Calculated properties

[r²SCAN] AlV4SiO8 (space group F-43m): volume = 9.9 Å³ per atom
[r²SCAN] Mo4NiC2(001) surface (space group I4/mmm), spin polarization neglected: work function = 3.99 eV
[r²SCAN] HfTiTaC2N (space group P63mc): bulk modulus = 286 GPa
[a fit to the RPA's screening (on r2SCAN's bands)] SnNb2O6 (space group C2/c): inverse range of the screening = 1.36 Å⁻¹
[r2SCAN+rVV10] Ag3WAsSe3 (space group R3m): energy of formation = -0.06 eV per atom
[HSE06] GdHfTaO6 (space group Pna21): volume = 12.7 Å³ per atom
[r²SCAN] SnTe2 (space group P-3m1): calculated band gap = 0.00 eV
[r2SCAN+rVV10, without spin-orbit coupling, over all directions] MgTi2O2(AsO4)2 (space group P21/c): mean electron mass = 8.46 electron masses
[PBEsol] CsBaAu3 (space group Cmcm): net moment = 0.00 μB per atom
[r²SCAN] Th13N14 (space group P-1): net moment = 0.00 μB per atom
[an estimate of Ce³⁺'s light (PBEsol ΔSCF and a learned potential's force constants)] LiCaMgSiN3 (space group C2/m): estimated Stokes shift of Ce³⁺ = 0.26 eV, estimated width of each of Ce³⁺'s two emission bands at 300 K = 218 meV
[r²SCAN] CdZn3In2Al2As4S4 (space group P1): binding energy of a hydrogen-like donor = 16.8 meV, orbital radius of a hydrogen-like donor = 40.2 Å, static permittivity that screens a point charge = 10.7
[r²SCAN] ZnSiSb2 (space group I-42d): density = 5.09 g/cm³, energy above competing phases = 47 meV/atom, cohesive energy = 2.82 eV/atom
[an optimally tuned hybrid (PBE-based)] Mg3ZnIn8S16 (space group Pm): tuned share of exact exchange at short range = 30.5 %, spread of the Wannier function that it's tuned on = 1.96 Å²
[r2SCAN+rVV10] BeAl2SiN4 (space group I-42m): net moment = 0.00 μB per atom
[r²SCAN] Ba7Ca16BeBr48 (space group P31m): net moment = 0.00 μB per atom